First-principles data

In$_4$AlAs$_5$ [I$\bar{4}$]
functional: DFT-HSE06
calculated direct band gap: 0.843 eV

Ba$_2$ZrSnO$_6$ [Fm$\bar{3}$m], under 1.5 GPa pressure
functional: AM05
calculated direct band gap: 4.245 eV
observed: BaZr0.5Sn0.5O3 (alloy, Pm-3m) at ambient pressure: band gap = 4.2 eV (UV-vis diffuse reflectance at room temperature)